Computed values

NbNF (space group I41md) / DFT (r2SCAN) / bulk modulus 116 GPa
CuB3SeS3 (space group C2/m) / DFT (r2SCAN) / bulk modulus 85 GPa
NaMg<sub>2</sub>Bi<sub>2</sub> (space group P-3m1, no. 164) / r2SCAN+rVV10 / bulk modulus 26 GPa
In<sub>3</sub>Ge(PF<sub>6</sub>)<sub>3</sub>ClF (space group P1, no. 1) / DFT (r2SCAN) / bulk modulus 10 GPa
Fe<sub>2</sub>Ni (space group Cmcm, no. 63) / DFT (r2SCAN) / bulk modulus 185 GPa [expt.: Fe2Ni (alloy, Fm-3m): bulk modulus = 101.6 GPa (298 K, adiabatic)]
Fe<sub>2</sub>GaAl<sub>2</sub>Te<sub>2</sub> (space group P-3m1, no. 164) / DFT (r2SCAN) / bulk modulus 35 GPa
Au<sub>2</sub>SiTe<sub>3</sub> (space group Cc, no. 9) / r2SCAN+rVV10 / bulk modulus 31 GPa
ScMgAl<sub>2</sub> (space group P4/mmm, no. 123) / r2SCAN+rVV10 / bulk modulus 76 GPa
Na<sub>2</sub>PdH<sub>2</sub> (space group I4/mmm, no. 139) / r2SCAN+rVV10 / bulk modulus 32 GPa
Ba<sub>3</sub>SrSc<sub>2</sub>Ta<sub>2</sub>O<sub>12</sub> (space group Pn-3m, no. 224) / DFT (r2SCAN) / bulk modulus 164 GPa
PdCl<sub>2</sub> (palladium(II) chloride) (space group P2<sub>1</sub>/c, no. 14) / DFT (r2SCAN) / bulk modulus 18 GPa
La<sub>3</sub>InPo<sub>6</sub> (space group Cmc2<sub>1</sub>, no. 36) / DFT (r2SCAN) / bulk modulus 33 GPa